Simulation summary

mBEEF gives Pb(Al) in AlSb [#216] (substitution level 1/27) (remark: doubtful) a net spin moment of the cell of 0.243 μB and a largest spin moment on one atom of 0.027 μB.
GGA-PBEsol gives AuYSrSe₂S [#6] a mean electron effective mass of 0.44 electron masses.
r²SCAN gives the (010) surface of La₆GeTe₃S₂ [#12] (slab thickness = 6.4 Å) a mean distance to the nearest neighbour of 3.025 Å, a distance between the film's outermost nuclei of 4.847 Å and a shortest distance between two atoms of 2.934 Å.
HSE gives N(O) (site 2 of 3) in NaGeSbO₅ [#15] (substitution level 1/20) a substitution energy of 4.88 eV.
r²SCAN gives Cr₂W₈Nb₃TiTa₂ [#6] a volume of 16.0 Å³ per atom.
r²SCAN gives V₂BaF₆ [#162] (remark: not the ground state) a mean electron effective mass of 0.55 electron masses.
GGA-PBEsol gives PdPt₂Ge₄ [#166] a volume of 17.4 Å³ per atom.
GGA-PBEsol gives Zn(Pt) (next to 6 Y) in Ga₄Pt₁₃Y₆ [#229] (substitution level 1/26) a density of states within about 0.4 eV of the Fermi level of 0.423 states/eV per atom.
evGW0@r2SCAN predicts that KCs₃S₂ [#115] has a calculated widest gap near the Fermi level of 3.358 eV and a calculated gap between filled and empty levels of 3.358 eV.
LDA gives Zn(In) (site 5 of 8) in In₈P₃Sb₅ [#8] (substitution level 1/24) a calculated gap between filled and empty levels of 0.000 eV.
LDA predicts that Au₄Ni [#87] (remark: doubtful: it includes the strain energy of another functional's geometry) has a formation energy of 0.08 eV per atom.
SOGGA11 predicts that Zr(W) (site 1 of 2) in Co₁₂W₂TaTi [#38] (substitution level 1/4) has a density of states within about 0.4 eV of the Fermi level of 1.100 states/eV per atom.
v2-sregTM gives a (100) film of TiPt5 (about 10 Å thick) a calculated band gap of 0.00 eV.
r²SCAN predicts that Y(In) in D022 InPd₃ (12.5% Y substitution) has a density of states within about 0.4 eV of the Fermi level of 0.469 states/eV per atom.
r²SCAN gives the (100) surface of TaNbNi [Fddd] (7.5 Å film) a work function of 4.33 eV.
r²SCAN gives a neutral Ti-on-Ni antisite in BaTiNiP2 [I-4m2] (25-atom cell) a mean outward shift of the defect site's first shell of neighbours of 0.099 Å and a largest shift of a host atom of 0.102 Å.
MS-B86bl predicts that the (112̄0) surface of PtRb₄As₂ [#166] (slab thickness = 11.6 Å) (remark: doubtful: it includes the strain energy of another functional's geometry) has a surface energy of 0.21 J/m².
GGA-PBEsol predicts that Se(Te)⁰ (next to 3 Pb and 3 Sn) in SnPb₂SeTe₂ [#156] (24-atom cell, chemical potentials of the pure elements) has a formation energy of -0.22 eV.
GGA-PBEsol predicts that Ga(Hf)⁰ in Hf₂GaRbO₆ [#123] (30-atom simulation cell) has a net spin moment of the cell of 0.999 μB and a largest spin moment on one atom of 0.218 μB.
PET-OMat-S (machine-learned potential) gives EuGa [C2/m] a volume of 26.0 Å³ per atom. As measured, EuGa (P-1) has a volume of 27.53 Å³/atom (diffraction).
PET-OMat-S (machine-learned potential) predicts that Hf8C2N3 [C2/m] (remark: without LO-TO splitting) has a highest zone-center phonon frequency of 666 cm⁻¹.
r²SCAN predicts that the (112̄0) surface of GaTi₂C MAX phase [#194] (slab thickness = 7.6 Å) has a surface energy of 2.52 J/m².
SevenNet-0 (machine-learned potential) gives Al₂La₄O [#139] an elastic constant C44 of 4.95 GPa, a Poisson's ratio (Hill average) of 0.397, a longitudinal speed of sound in a polycrystal of 3.782 km/s, a transverse speed of sound in a polycrystal of 1.562 km/s and an elastic Debye temperature of 171.5 K.
r2SCAN+D3(BJ)-ATM predicts that ZrGeSiN₄ [#24] has a calculated widest gap near the Fermi level of 3.025 eV and a calculated gap between filled and empty levels of 3.025 eV.